Simulation summary

When ZnSnAsP (space group Cc) is calculated with DFT (r2SCAN), the electronic part of the relative permittivity (εel) is 11.9, the ionic contribution to the dielectric constant is 2.25, the refractive index is 3.45, the optical birefringence is 0.078, the normal-incidence reflectivity from ε∞ is 0.303 and the electronic contribution to the polarizability is 17.9 Å³ per formula unit.

When BaMn2P2O8 (space group R-3, rhombohedral) is calculated with r2SCAN+U and HSE06, the electronic part of the relative permittivity (εel) is 3.01, the ionic contribution to the dielectric constant is 7.44, the refractive index is 1.74, the optical birefringence is 0.034, the normal-incidence reflectivity from ε∞ is 0.072 and the electronic contribution to the polarizability is 15.8 Å³ per formula unit.

When Ca2SrBaSb2O (space group I4mm, tetragonal) is calculated with hybrid DFT (HSE06), the electronic part of the relative permittivity (εel) is 7.39, the refractive index is 2.72, the optical birefringence is 0.143, the normal-incidence reflectivity from ε∞ is 0.214 and the electronic contribution to the polarizability is 32.8 Å³ per formula unit.

When Bi2W3O16Te2 (space group C2/c, monoclinic) is calculated with DFT (r2SCAN), the electronic part of the relative permittivity (εel) is 5.25, the ionic contribution to the dielectric constant is 28.2, the refractive index is 2.29, the optical birefringence is 0.105, the normal-incidence reflectivity from ε∞ is 0.154 and the electronic contribution to the polarizability is 44.8 Å³ per formula unit.

When NiCuF5 (space group P-1, triclinic) is calculated with hybrid DFT (HSE06), the electronic part of the relative permittivity (εel) is 5.42, the refractive index is 2.33, the optical birefringence is 1.443, the normal-incidence reflectivity from ε∞ is 0.159 and the electronic contribution to the polarizability is 12.2 Å³ per formula unit.

When beta-BiB3O6 (space group P21/c) is calculated with hybrid DFT (HSE06), the electronic part of the relative permittivity (εel) is 3.47, the refractive index is 1.86, the optical birefringence is 0.071, the normal-incidence reflectivity from ε∞ is 0.091 and the electronic contribution to the polarizability is 11.2 Å³ per formula unit. Experimentally, BiB3O6 (C2) has a refractive index of 1.784 (single crystal, at 1064 nm, middle principal value, 298 K). Experimentally, BiB3O6 (monoclinic, C2) has an electronic permittivity of 2.9 (single crystal, along b, 300 K, polarized IR reflectivity).

When HfAuIn (space group F-43m) is calculated with hybrid DFT (HSE06), the electronic part of the relative permittivity (εel) is 17.9, the refractive index is 4.24, the optical birefringence is 0.000, the normal-incidence reflectivity from ε∞ is 0.382 and the electronic contribution to the polarizability is 13.5 Å³ per formula unit.

We ran hybrid DFT (HSE06) on V2Mn2BaO8 (space group R-3, rhombohedral) and found that its electronic part of the relative permittivity (εel) is 4.09, its refractive index is 2.02, its optical birefringence is 0.073, its normal-incidence reflectivity from ε∞ is 0.114 and its electronic contribution to the polarizability is 21.0 Å³ per formula unit.

We ran DFT (r2SCAN) on Al2Sr2GeO7 (space group P21, monoclinic) and found that its electronic part of the relative permittivity (εel) is 2.89, its ionic contribution to the dielectric constant is 5.09, its refractive index is 1.70, its optical birefringence is 0.003, its normal-incidence reflectivity from ε∞ is 0.067 and its electronic contribution to the polarizability is 15.5 Å³ per formula unit.

We ran r2SCAN and r2SCAN+rVV10 on Mg2P2Se6 (space group C2/m, monoclinic) and found that its electronic part of the relative permittivity (εel) is 5.94, its ionic contribution to the dielectric constant is 2.55, its refractive index is 2.44, its optical birefringence is 0.472, its normal-incidence reflectivity from ε∞ is 0.175 and its electronic contribution to the polarizability is 35.8 Å³ per formula unit.

When CrPdO4 (space group Cmmm, orthorhombic) is calculated with r2SCAN+U and HSE06, the electronic part of the relative permittivity (εel) is 9.93, the ionic contribution to the dielectric constant is 9.89, the refractive index is 3.15, the optical birefringence is 0.265, the normal-incidence reflectivity from ε∞ is 0.269 and the electronic contribution to the polarizability is 10.7 Å³ per formula unit.

We ran hybrid DFT (HSE06) on ZnBaGeSe4 (space group Ama2, orthorhombic) and found that its electronic part of the relative permittivity (εel) is 5.45, its refractive index is 2.33, its optical birefringence is 0.233, its normal-incidence reflectivity from ε∞ is 0.160 and its electronic contribution to the polarizability is 28.5 Å³ per formula unit.

When NaDy(SO4)2·H2O (space group P3121, trigonal) is calculated with DFT (r2SCAN) (remark: has imaginary modes), the electronic part of the relative permittivity (εel) is 2.56, the refractive index is 1.60, the optical birefringence is 0.055, the normal-incidence reflectivity from ε∞ is 0.053, the electronic contribution to the polarizability is 13.9 Å³ per formula unit and the maximum polar LO phonon wavenumber is 3809 cm^-1.

When AsPO5 (space group C2/c) is calculated with hybrid DFT (HSE06), the electronic part of the relative permittivity (εel) is 3.16, the refractive index is 1.78, the optical birefringence is 0.064, the normal-incidence reflectivity from ε∞ is 0.078 and the electronic contribution to the polarizability is 7.43 Å³ per formula unit.

We ran hybrid DFT (HSE06) on YAl3O6 (space group C2/c) and found that its electronic part of the relative permittivity (εel) is 3.17, its refractive index is 1.78, its optical birefringence is 0.047, its normal-incidence reflectivity from ε∞ is 0.079 and its electronic contribution to the polarizability is 10.7 Å³ per formula unit.

When Ba4LaCrTi4O15 (space group Cmmm) is calculated with r2SCAN+U and HSE06 (remark: has imaginary modes), the electronic part of the relative permittivity (εel) is 5.37, the refractive index is 2.32, the optical birefringence is 0.018, the normal-incidence reflectivity from ε∞ is 0.158, the electronic contribution to the polarizability is 44.4 Å³ per formula unit and the maximum polar LO phonon wavenumber is 721 cm^-1.